Within vdW-DF-cx, Zn3Ge3P3SbAs2 [Cm] (remark: doubtful: it includes the strain energy of another functional's geometry) is found to have a formation energy from the elements of -0.1 eV atom⁻¹.
Within r2SCAN meta-GGA, tetragonal NiIrSr2O6 [#87] is found to have a volume per atom of 12 Å³ per atom.
Within DFT-LDA, trigonal MnTiTe4 [#164] (remark: without LO-TO splitting) is found to have a maximum zone-center phonon frequency (no LO-TO splitting) of 285 cm^-1.
Within HSE06 hybrid DFT, 2H-CuYO2 (under biaxial strain of -1% in the (0001) plane) is found to have a computed energy gap of 4.0 eV. When unstrained CuYO2 (phase not stated) is measured, the optical gap is 3.5 eV.
Within r2SCAN meta-GGA, rhombohedral SnPd5 [#155] is found to have a mean density of states in a window of roughly ±0.2 eV centred on EF of 0.575 states/eV per atom, a ħω_p (directional average) of 4.736 eV, a bare in-plane plasma frequency ωp,ab of 5.186 eV, a ħω_p,c of 3.672 eV, a direction-averaged ρλ of 11.31 10⁻¹⁶ Ω m² and a basal-plane ρλ of 9.488 10⁻¹⁶ Ω m².
rhombohedral Ga2Zn2O5 [#160] was studied in HSE06 hybrid DFT, where its lowest Γ-point phonon frequency excluding acoustic modes (imaginary reported as negative) equals 66.88 cm^-1.
Within DFT (PBEsol), rhombohedral CaSrNBr [#160] is found to have a formation energy from the elements of -1.5 eV atom⁻¹.
orthorhombic PtTe5 [#65] (pressurized to 1.5 GPa) was studied in rVV10, where its mean density of states in a window of roughly ±0.2 eV centred on EF equals 0.361 states/eV per atom.
trigonal Hf2N [#164] was studied in r2SCAN meta-GGA, where its formation energy from the elements equals -1.4 eV atom⁻¹.
Ba2Ag2SeTeF2 [P4mm] (-1.5% biaxial strain in the (100) plane) was studied in WC, where its computed energy gap equals 1.2 eV.
Within r2SCAN meta-GGA, cubic CsAt [#221] is found to have a cell parameter a of 4.721 angstrom, a density of 5.411 g cm⁻³, a mean nearest-neighbour distance of 4.088 angstrom and a mean bond length at the Cs site for 8-fold coordination of 4.088 angstrom.
cubic InY3O [#221] was studied in TPSS, where its mean density of states in a window of roughly ±0.4 eV centred on EF equals 0.626 states/eV per atom.
CeHg [Pm-3m] was studied in DFT (PBEsol), where its cell parameter a equals 3.746 angstrom, its density equals 10.77 g cm⁻³, its mean nearest-neighbour distance equals 3.244 angstrom and its mean bond length at the Ce site for 8-fold coordination equals 3.244 angstrom. In the lab, CeHg (Pm-3m) shows a = 3.815 Å (CsCl type, 298 K).
tetragonal TaHfSi2 [#123] was studied in DFT-LDA, where its mean density of states in a window of roughly ±0.2 eV centred on EF equals 0.609 states/eV per atom and its mean Fermi speed equals 5.218 10⁵ m/s.
Within DFT (PBEsol), rhombohedral AlGa4P2As3 [#160] (under biaxial strain of +3% in the (0001) plane) (remark: without LO-TO splitting) is found to have a maximum zone-center phonon frequency (no LO-TO splitting) of 386 cm^-1.
tetragonal Ru2ZrHfSb2 [#115] (+2.4% axial strain in the [110] direction) was studied in HSEsol, where its mean density of states in a window of roughly ±0.2 eV centred on EF equals 1.005 states/eV per atom, its elastic strain energy equals 5.567 meV/atom and its uniaxial stress (tension positive) equals 3.744 GPa.
CdMg3S2Te2 [Pm] was studied in DFT-LDA (remark: doubtful), where its directionally averaged hole effective mass (harmonic mean) equals 0.398 mₑ.
wurtzite MnTe [P63mc] was studied in HSE06 hybrid DFT (remark: not the ground state), where its density equals 4.584 g cm⁻³, its mean nearest-neighbour distance equals 2.778 angstrom, its cell parameter a equals 4.544 angstrom, its lattice constant c equals 7.394 angstrom and its Mn-site bond length averaged over the 4 nearest neighbours equals 2.780 angstrom. When it is measured, a = 4.48, c = 7.32 Å (wurtzite, 298 K). When MnTe (hexagonal, P63/mmc) is measured, the density is 6 g/cm³ (298 K).
monoclinic GaAlFe4Zr4 [#12] was studied in OFR2, where its volume per atom equals 16 Å³ per atom.
Within MS0, tetragonal CdTa8 [#139] is found to have a mean density of states in a window of roughly ±0.2 eV centred on EF of 0.867 states/eV per atom.
Heusler Co2MnSi was studied in DFT (PBEsol) (remark: without LO-TO splitting), where its maximum zone-center phonon frequency (no LO-TO splitting) equals 325 cm^-1.
tetragonal ZnSr2Te2F2 [#115] was studied in DFT (PBEsol), where its B0 equals 50 GPa.
tetragonal Bi2Ca3Ba2O2 [#115] was studied in HSE06 hybrid DFT, where its volume per atom equals 29 Å³ per atom.
Within DFT-LDA, tetragonal PbZnP2 [#122] (under biaxial strain of +3% in the (001) plane) (remark: without LO-TO splitting) is found to have a maximum zone-center phonon frequency (no LO-TO splitting) of 333 cm^-1.
LiScC [F-43m] was studied in DFT (PBEsol) (remark: without LO-TO splitting), where its maximum zone-center phonon frequency (no LO-TO splitting) equals 516 cm^-1.
orthorhombic Sn2Pd [#58] was studied in r²SCAN+rVV10, where its formation energy from the elements equals -0.4 eV atom⁻¹. In experiments on Sn2Pd (I41/acd), the formation enthalpy is -150 kJ/mol (at 300 K, by direct drop calorimetry).
tetragonal SnZnTi2 [#139] was studied in mBEEF, where its formation energy from the elements equals -0.4 eV atom⁻¹.
cubic Pd3Hf [#221] was studied in HISS, where its volume per atom equals 16 Å³ per atom. In the lab, Pd3Hf (P63/mmc) shows a volume of 15.57 Å³/atom (diffraction).
monoclinic ordered Mg0.75Zn0.25O [#12] (pressurized to 6 GPa) was studied in r2SCAN meta-GGA, where its volume per atom equals 9 Å³ per atom.
Within r²SCAN+D3(BJ), PH4Br [P4/nmm] (+1.5% shear strain between [100] and [001]) (remark: without LO-TO splitting) is found to have a maximum zone-center phonon frequency (no LO-TO splitting) of 2475 cm^-1.
Within r2SCAN meta-GGA, tetragonal SnHgAg2S4 [#121] (-0.5% axial strain in the [001] direction) is found to have an elastic strain energy of 0.052 meV/atom and a uniaxial stress (tension positive) of -0.138 GPa.
Within DFT-LDA, Au2NiIn [I4/mmm] (on the lattice of Au2AgIn) is found to have a computed energy gap of 0.0 eV.